Calculated properties

Crystal & Space group & System & Theory & Remark & Result & observed \\
\hline
As2 La1 Rh2 & P4/nmm, No. 129 & +1.5% equibiaxial strain in (001) & DFT-LDA & - & theoretical band gap 0.00 eV & unstrained As2 La1 Rh2 (tetragonal CaBe2Ge2-type, P4/nmm): band gap = 0 eV (metallic, no gap) \\
C2 Si1 Zr1 & P3m1, No. 156 & - & GGA-PBEsol & - & hole mass (harmonic mean over directions) 0.207 m_e & - \\
ordered Zr$_{0.5}$Hf$_{0.5}$O$_{2}$ & P-4m2, No. 115 & - & PBE0@PBE & - & theoretical smallest direct gap 7.113 eV & - \\
Co6 Ge3 Nb1 Si3 & P6mm, No. 183 & - & GGA-PBEsol & - & formation energy -0.47 eV/atom & - \\
ordered W$_{0.5}$Mo$_{0.5}$Se$_{2}$ & - & 2D form, isotropic in-plane strain of +2.4% & GGA-PBEsol & - & ionization energy 5.37 eV & - \\
Al2 La1 Lu1 O6 & P4/mmm, No. 123 & - & DFT-LDA & without LO-TO splitting & highest zone-center phonon frequency 853 cm-1 & - \\
Cd3 Mg3 S5 Se1 & Pmm2, No. 25 & - & GGA-PBEsol & - & mean electron effective mass 0.25 m_e & - \\
rock-salt HfN & - & - & PET-OMAD-S (machine-learned potential) & - & volume 11.4 Å³/atom & volume = 11.53 Å³/atom (diffraction) \\
In2 S2 Te1 & I4$_{1}$md, No. 109 & - & r²SCAN & - & volume 32.2 Å³/atom & - \\
Mn2 Sb1 & P4/nmm, No. 129 & FM ordering & GGA-PBEsol & - & lattice constant a 3.865 Å; lattice constant c 6.222 Å; density 8.278 g/cm³; mean distance to the nearest neighbour 2.614 Å & Mn2 Sb1 (C38, P4/nmm): a = 4.08, c = 6.55 Å; Mn2 Sb1 (tetragonal, P4/nmm): density = 6.99 g/cm³ \\
MgZnSiO4 & C2/m & - & r²SCAN & - & mean electron effective mass 0.38 m_e & - \\
ordered Ge$_{0.5}$Si$_{0.5}$O$_{2}$ & Cmmm, No. 65 & - & GW (G₀W₀@PBEsol) & - & theoretical band gap 5.08 eV & - \\
ordered W$_{0.5}$Mo$_{0.5}$TaS$_{4}$ & P3m1, No. 156 & pressure: 2 GPa & DFT-LDA & - & density of states within about 0.4 eV of the Fermi level 0.322 states/eV per atom & - \\
ordered Mg$_{0.5}$Zn$_{0.5}$HfO$_{3}$ & R3, No. 146 & - & r²SCAN+rVV10 & - & mean electron effective mass 0.44 m_e & - \\
Zn3P2O8 & C2/c & - & GGA-PBE & doubtful & hole mass (harmonic mean over directions) 3.404 m_e & - \\
CaZrRh6Si4 & P6/mmm & - & GGA-PBEsol & doubtful & density of states within about 0.4 eV of the Fermi level 0.369 states/eV per atom & - \\
MgCu2-type ZrV$_{2}$ & - & -1.2% equibiaxial strain in (001) & r²SCAN & without LO-TO splitting & highest zone-center phonon frequency 226 cm-1 & - \\
ZrNbN2 & I41/amd & +1% biaxial strain in the (001) plane & WC & doubtful: it includes the strain energy of another functional's geometry & energy relative to the unstrained cell -1.426 meV/atom & - \\
Mn1 Pt1 Te2 & P-3m1, No. 164 & ε_[11-20] = -1.5%, uniaxial & MACE-MPA-0 (machine-learned potential) & - & volume 23.8 Å³/atom & - \\
O1 S2 Sb2 & - & 2D form, uniaxial strain ε$_{yy}$ = +1.2%, y in-plane and ⊥ shortest lattice vector & GGA-PBEsol & - & ionization energy 5.36 eV & - \\
ordered Sn$_{0.5}$Si$_{0.5}$O$_{2}$ & Pc, No. 7 & +2% equibiaxial strain in (001) & GGA-PBEsol & - & energy relative to the unstrained cell 2.682 meV/atom; mean in-plane stress, positive in tension 1.352 GPa & - \\
B1 Ta1 & Fm-3m, No. 225 & using the TaC cell parameters & rev-vdW-DF2 & without LO-TO splitting & highest zone-center phonon frequency 659 cm-1 & - \\
Pb1 S1 Se1 Zn1 & P3m1, No. 156 & - & GGA-PBEsol & - & hole mass (harmonic mean over directions) 0.709 m_e & - \\
Nb1 Se2 Te2 W1 & P3m1, No. 156 & - & PBE+D3(BJ) & - & formation energy -0.46 eV/atom & - \\
Pd1 Pt1 W1 & Imm2, No. 44 & -3.6% equibiaxial strain in (001) & PET-OMAD-S (machine-learned potential) & - & volume 14.2 Å³/atom & - \\
C6 Si1 Ti5 & P31m, No. 157 & - & revTPSS & - & density of states within about 0.4 eV of the Fermi level 0.100 states/eV per atom & - \\
ordered W$_{0.5}$Mo$_{0.5}$S$_{2}$ & Pm, No. 6 & +1% equibiaxial strain in (001) & PBE+D3(BJ) & doubtful & mean electron effective mass 0.62 m_e & - \\
L10 FePd & - & pressure: 1.5 GPa & PET-OMat-S (machine-learned potential) & - & volume 13.6 Å³/atom & - \\
C5 Si3 & P-43m, No. 215 & - & PET-OMAD-S (machine-learned potential) & - & lowest optical phonon at the zone centre (negative if imaginary) 421.8 cm⁻¹ & - \\
Ni4InGaSn2 & Pmmm & on the lattice of Ni4InGaAl2 & GGA-PBE & - & density of states within about 0.2 eV of the Fermi level 0.247 states/eV per atom & - \\
ordered CdS$_{0.5}$Se$_{0.5}$ & R3m, No. 160 & +0.5% equibiaxial strain in (0001) & Stillinger-Weber (force field) & - & energy relative to the unstrained cell 0.511 meV/atom; mean in-plane stress, positive in tension 0.620 GPa & - \\
B1 F4 Li1 & Cmcm, No. 63 & - & r²SCAN & - & mean electron effective mass 0.70 m_e & - \\